[HSE06] NaAuPbTe₂ (P-1): calculated widest band gap in the vicinity of the Fermi level = 1.474 eV, calculated ε(lowest unoccupied) − ε(highest occupied) = 1.474 eV
[r2SCAN] Sr3WO6 (R-3), Te substituting for W (site 1 of 2), 1 in 4: calculated widest band gap in the vicinity of the Fermi level = 3.707 eV, calculated ε(lowest unoccupied) − ε(highest occupied) = 3.707 eV
[r2SCAN+rVV10] CsBF₄ (Pnma), K_{Cs} center, 1 out of 4: calculated widest band gap in the vicinity of the Fermi level = 8.746 eV, calculated ε(lowest unoccupied) − ε(highest occupied) = 8.746 eV
[HSE06] HgZn₃S₃Se (R3m), neutral Hg_{S} center (site 3 of 3), calculated in a cell of 32 atoms: calculated widest band gap in the vicinity of the Fermi level = 1.759 eV, calculated ε(lowest unoccupied) − ε(highest occupied) = 0.198 eV
[HSE06] Ga2Al4N3P3 (Cm), Si substituting for Ga (4-fold site), 1 in 4: calculated widest band gap in the vicinity of the Fermi level = 0.857 eV, calculated ε(lowest unoccupied) − ε(highest occupied) = 0.000 eV
[HSE06] KSrNb₂O₆F (Immm), Ta_{Nb} center, 1 out of 8: calculated widest band gap in the vicinity of the Fermi level = 3.423 eV, calculated ε(lowest unoccupied) − ε(highest occupied) = 3.423 eV
[HSE06] 8H-SiC (P6₃mc), Pb_{Si} center (site 2 of 4), 3.12% Pb doping: calculated widest band gap in the vicinity of the Fermi level = 2.353 eV, calculated ε(lowest unoccupied) − ε(highest occupied) = 2.353 eV; vs experiment: undoped SiC (8H, P63mc): band gap 2.86 eV (indirect, exciton gap)
[HSE06] Mg₂RuH₄ (Cmcm): calculated widest band gap in the vicinity of the Fermi level = 1.633 eV, calculated ε(lowest unoccupied) − ε(highest occupied) = 1.633 eV
[LDA] cubic pyrochlore Ca₂Ta₂O₇, S_{O} center (next to 2 Ta), 1 out of 28: calculated widest band gap in the vicinity of the Fermi level = 1.837 eV, calculated ε(lowest unoccupied) − ε(highest occupied) = 1.837 eV
[TASK] β′-MoO₃, Ni_{Mo} center (site 1 of 2), 1 out of 8: calculated widest band gap in the vicinity of the Fermi level = 0.902 eV, calculated ε(lowest unoccupied) − ε(highest occupied) = 0.902 eV; vs experiment: undoped MoO3 (orthorhombic alpha-MoO3, Pnma): band gap 3.2 eV
[r2SCAN] Cd3HgZn3Te7 (R3m), Mg substituting for Zn (site 1 of 3), 1 in 9: calculated widest band gap in the vicinity of the Fermi level = 0.807 eV, calculated ε(lowest unoccupied) − ε(highest occupied) = 0.807 eV
[PBEsol] In₃Ga₄P₅As₂ (Cm) (remark: doubtful: it relaxed to a cell whose proportions differ from the given one's by over 8%): calculated widest band gap in the vicinity of the Fermi level = 0.252 eV, calculated ε(lowest unoccupied) − ε(highest occupied) = 0.252 eV
[r2SCAN+D3(BJ)] ScZn3InO6 (R3m): calculated widest band gap in the vicinity of the Fermi level = 1.863 eV, calculated ε(lowest unoccupied) − ε(highest occupied) = 1.863 eV
[HSE06] beta-KP2SbSe6 (P21), Sr substituting for K, 1 in 4: calculated widest band gap in the vicinity of the Fermi level = 1.296 eV, calculated ε(lowest unoccupied) − ε(highest occupied) = 0.904 eV, total spin magnetic moment of the cell = 1 μ_B, maximum atom-resolved spin moment = 0.337 μ_B
[r2SCAN0] InSn₂Br₅ (Fmmm): calculated widest band gap in the vicinity of the Fermi level = 3.876 eV, calculated ε(lowest unoccupied) − ε(highest occupied) = 3.876 eV
[r2SCAN50] Na₂CoSnO₄ (P2/m): calculated widest band gap in the vicinity of the Fermi level = 6.517 eV, calculated ε(lowest unoccupied) − ε(highest occupied) = 6.517 eV, maximum atom-resolved spin moment = 2.783 μ_B
[DD-r2SCANH] MgZn₅S₅Se (Pm), Au_{Zn} center (site 3 of 5), 1 out of 20: calculated widest band gap in the vicinity of the Fermi level = 2.236 eV, total spin magnetic moment of the cell = 1 μ_B, maximum atom-resolved spin moment = 0.294 μ_B
[r2SCAN0] AgAlS₂ (P3m1), Se_{S} center (4-fold site), 12.5% Se doping: calculated widest band gap in the vicinity of the Fermi level = 3.643 eV, calculated ε(lowest unoccupied) − ε(highest occupied) = 3.643 eV; vs experiment: undoped AgAlS2 (I-42d): band gap 3.13 eV (single crystal, room-temperature gap)
[HSE06] MgTiTa₂O₈ (C2), Al_{Ti} center, 1 out of 4: calculated widest band gap in the vicinity of the Fermi level = 3.891 eV, calculated ε(lowest unoccupied) − ε(highest occupied) = 0.090 eV, total spin magnetic moment of the cell = 1 μ_B, maximum atom-resolved spin moment = 0.250 μ_B
[HSE06] UPb₂TeO₈ (P2₁/c): calculated widest band gap in the vicinity of the Fermi level = 3.445 eV, calculated ε(lowest unoccupied) − ε(highest occupied) = 3.445 eV
[LDA] CdI2-type SiS₂: calculated widest band gap in the vicinity of the Fermi level = 1.228 eV, calculated ε(lowest unoccupied) − ε(highest occupied) = 1.228 eV
[N12] CsNa2CuO2 (I4/mmm), neutral Na vacancy, 30-atom cell: calculated widest band gap in the vicinity of the Fermi level = 2.010 eV, calculated ε(lowest unoccupied) − ε(highest occupied) = 0.000 eV
[r2SCAN+D3(BJ)] Sr2PbO4-type Cd₂SnO₄, Mo_{Sn} center, 1 out of 4 (remark: doubtful: the moment doesn't fit the electron count, so bands are partly filled on this k-mesh): calculated widest band gap in the vicinity of the Fermi level = 1.341 eV, calculated ε(lowest unoccupied) − ε(highest occupied) = 0.000 eV
[HSE06] PtS (P4₂/m), Ru_{Pt} center (site 3 of 3), 12.5% Ru doping: calculated widest band gap in the vicinity of the Fermi level = 0.367 eV, calculated ε(lowest unoccupied) − ε(highest occupied) = 0.367 eV; vs experiment: undoped PtS (P42/mmc): optical gap 0.8 eV (300 K, direct)
[LC-ωPBE] Cd₂Hg₅Te₇ (I-4m2), neutral V_{Te} center (site 2 of 4), calculated in a cell of 28 atoms: calculated widest band gap in the vicinity of the Fermi level = 4.753 eV, calculated ε(lowest unoccupied) − ε(highest occupied) = 4.753 eV
[HSE06] BaAg₂SiSe₂Te₂ (C2), neutral V_{Si} center, calculated in a cell of 32 atoms: calculated widest band gap in the vicinity of the Fermi level = 1.358 eV, calculated ε(lowest unoccupied) − ε(highest occupied) = 1.358 eV
[DD-RSH-CAM+SOC] YInAl4N6 (Cm), Sc substituting for Al (site 1 of 2), 1 in 12: calculated widest band gap in the vicinity of the Fermi level = 4.052 eV, calculated ε(lowest unoccupied) − ε(highest occupied) = 4.052 eV
[PBEsol] Pb₃SnSe₂Te₂ (R3m): calculated widest band gap in the vicinity of the Fermi level = 0.224 eV, calculated ε(lowest unoccupied) − ε(highest occupied) = 0.224 eV
[HSE06] Ge₂Sb₂SeTe₄ (Cm), Pb_{Sb} center (next to 2 Se and 4 Te), 1 out of 8 (remark: doubtful): calculated widest band gap in the vicinity of the Fermi level = 0.380 eV, calculated ε(lowest unoccupied) − ε(highest occupied) = 0.000 eV; vs experiment: Ge2Sb2SeTe4 (alloy, R-3m): band gap 0.59 eV (film, FTIR reflectance and ellipsometry)
[r2SCAN] TaPtAl (F-43m), neutral Al-on-Pt antisite, 24-atom cell: calculated widest band gap in the vicinity of the Fermi level = 0.413 eV, calculated ε(lowest unoccupied) − ε(highest occupied) = 0.000 eV
[HSE12+SOC] HfTiGe2O8 (P2), Si substituting for Ge (site 1 of 2), 1 in 8: calculated widest band gap in the vicinity of the Fermi level = 4.912 eV, calculated ε(lowest unoccupied) − ε(highest occupied) = 4.912 eV
[HSE06] Pb₇SSe₄Te₂ (C2/m): calculated widest band gap in the vicinity of the Fermi level = 0.899 eV, calculated ε(lowest unoccupied) − ε(highest occupied) = 0.899 eV